Ta3NbGa4 (space group Cm) | r2SCAN+SOC | cell volume per atom: 16 A^3/atom
Ir<sub>3</sub>TiO<sub>8</sub> (space group #148) | PET-MAD-S 1.6 (machine-learned potential) | cell volume per atom: 10 A^3/atom
CuKC<sub>2</sub> (space group #123) | DFT-HSE06 | cell volume per atom: 23 A^3/atom [experiment: CuKC2 (P42/mmc): volume 22.92 Å³/atom (diffraction)]
Cu<sub>2</sub>SiTe<sub>2</sub>S (space group #8) | PET-OMat-S (machine-learned potential) | cell volume per atom: 23 A^3/atom
Pb<sub>4</sub>SrSe<sub>5</sub> (space group #71) | DFT-r2SCAN | cell volume per atom: 30 A^3/atom
beta-tellurium trioxide, +1.5% uniaxial strain along [0001] | DFT-PBEsol | cell volume per atom: 12 A^3/atom [experiment: unstrained TeO3 (R-3c): volume 11.27 Å³/atom (diffraction)]
Ni<sub>5</sub>Nb (space group #65) | DFT-PBEsol | cell volume per atom: 11 A^3/atom
AuRbSe<sub>2</sub> (space group #127) | DFT-PBEsol | cell volume per atom: 29 A^3/atom
titanium mononitride, -1% biaxial strain in the (111) plane | PET-MAD-S 1.6 (machine-learned potential) | cell volume per atom: 9 A^3/atom [experiment: unstrained TiN (Fm-3m): volume 9.49 Å³/atom (diffraction)]
ZnCd<sub>2</sub>BeS<sub>4</sub> (space group #160), +1.2% uniaxial strain along [11-20] | DFT-PBEsol | cell volume per atom: 21 A^3/atom
ordered Mg<sub>0.5</sub>Zn<sub>0.5</sub>S<sub>0.5</sub>Se<sub>0.5</sub> (space group #160), +1.5% biaxial strain in the (10-10) plane | DFT-r2SCAN | cell volume per atom: 23 A^3/atom
Ru (space group Fm-3m) | DFT-PBEsol | cell volume per atom: 13 A^3/atom [experiment: Ru (P63/mmc): volume 13.57 Å³/atom (diffraction)]
GaIrTaLi (space group #216) | DFT-r2SCAN | cell volume per atom: 14 A^3/atom
Cu<sub>2</sub>MgSiSe<sub>4</sub> (space group #31), +2.4% uniaxial strain along [010] | DFT-PBEsol | cell volume per atom: 22 A^3/atom [experiment: unstrained Cu2MgSiSe4 (Pmn21): volume 21.98 Å³/atom (293 K, diffraction)]
ordered Mg<sub>0.5</sub>Zn<sub>0.5</sub>O (space group #59), -1.5% biaxial strain in the (100) plane | rigid-ion Morse (force field) | cell volume per atom: 9 A^3/atom
Ag<sub>3</sub>PtSc<sub>4</sub> (space group #123) | r2SCAN+SOC | cell volume per atom: 19 A^3/atom